First-principles data

hybrid DFT (HSE06) gives beta1-K₂ThF₆ a calculated Eg^dir of 8.98 eV.

hybrid DFT (HSE06) predicts that CuTa₃O₈ (space group C2/c, No. 15) has a calculated Eg^dir of 2.23 eV.

hybrid DFT (HSE06) gives monoclinic Cu₂SiS₃ (space group Cc, No. 9) a calculated Eg^dir of 2.46 eV. As measured, it has a band gap of 2.56 eV (powder).

hybrid DFT (HSE06) predicts that Li₂PdCl₆ (space group R-3, No. 148) has a calculated Eg^dir of 2.67 eV.

HSE06+D3 gives CsAs₄O₆F (space group P6/mmm, No. 191) a calculated Eg^dir of 4.97 eV, a density ρ of 4.11 g/cm³ and an energy relative to the most stable decomposition products of 55 meV/atom.

hybrid DFT (HSE06) predicts that aluminum orthovanadate (space group R32, No. 155) has a calculated Eg^dir of 4.34 eV.

hybrid DFT (HSE06) gives ThTi2O6 (space group C2/m) a calculated Eg^dir of 4.95 eV.

DFT (r2SCAN) predicts that zirconium pyroarsenate (space group P2₁, No. 4) has a calculated Eg^dir of 5.00 eV.

hybrid DFT (HSE06) gives orthorhombic cesium lead trichloride (space group Pnma, No. 62) a calculated Eg^dir of 3.13 eV.

hybrid DFT (HSE06) gives KErTe₂ (space group R-3m, No. 166) (remark: 4f levels left out) a calculated Eg^dir of 3.10 eV.

hybrid DFT (HSE06) predicts that LiBiCr₂O₈ (space group C2, No. 5) has a calculated Eg^dir of 3.36 eV.

hybrid DFT (HSE06) predicts that potassium tetraselenoantimonate (space group Cmc2₁, No. 36) has a calculated Eg^dir of 2.39 eV.

r²SCAN+rVV10 predicts that CaMg₂Cl₆ (space group P-31m, No. 162) has a calculated Eg^dir of 6.06 eV.

hybrid DFT (HSE06) predicts that half-Heusler HfRhSb (space group F-43m, No. 216) has a calculated Eg^dir of 2.25 eV.

hybrid DFT (HSE06) predicts that c-trizirconium tetranitride (space group I-43d, No. 220) has a calculated Eg^dir of 1.56 eV. In the lab, Zr3N4 (I-43d) shows a band gap of 1.6 eV (cubic Th3P4 type, direct; spectroscopy combined with theory, soft X-ray spectroscopy).

r²SCAN+rVV10 gives K₂BaTe₂ (space group P-3m1, No. 164) a calculated Eg^dir of 2.77 eV.

hybrid DFT (HSE06) predicts that yttrium dioxycarbonate (space group Cm, No. 8) has a calculated Eg^dir of 6.09 eV.

hybrid DFT (HSE06) gives La₂AsO₂ (space group Cmce, No. 64) a calculated Eg^dir of 1.73 eV.

hybrid DFT (HSE06) predicts that RbLiO (space group Cmce, No. 64) has a calculated Eg^dir of 3.95 eV.

hybrid DFT (HSE06) predicts that LiCu₂I₃ (space group Imm2, No. 44) has a calculated Eg^dir of 3.31 eV.

hybrid DFT (HSE06) predicts that BiZnO₂Cl (space group P4mm, No. 99) has a calculated Eg^dir of 4.16 eV.

hybrid DFT (HSE06) predicts that TlAl₄P₃S₂ (space group P-4m2, No. 115) has a calculated Eg^dir of 2.34 eV.

hybrid DFT (HSE06) gives CrSiO5 (space group Cmc21) a calculated Eg^dir of 4.21 eV.

DFT (r2SCAN) predicts that LiGdO₂ (space group P2₁/m, No. 11) has a calculated Eg^dir of 4.38 eV.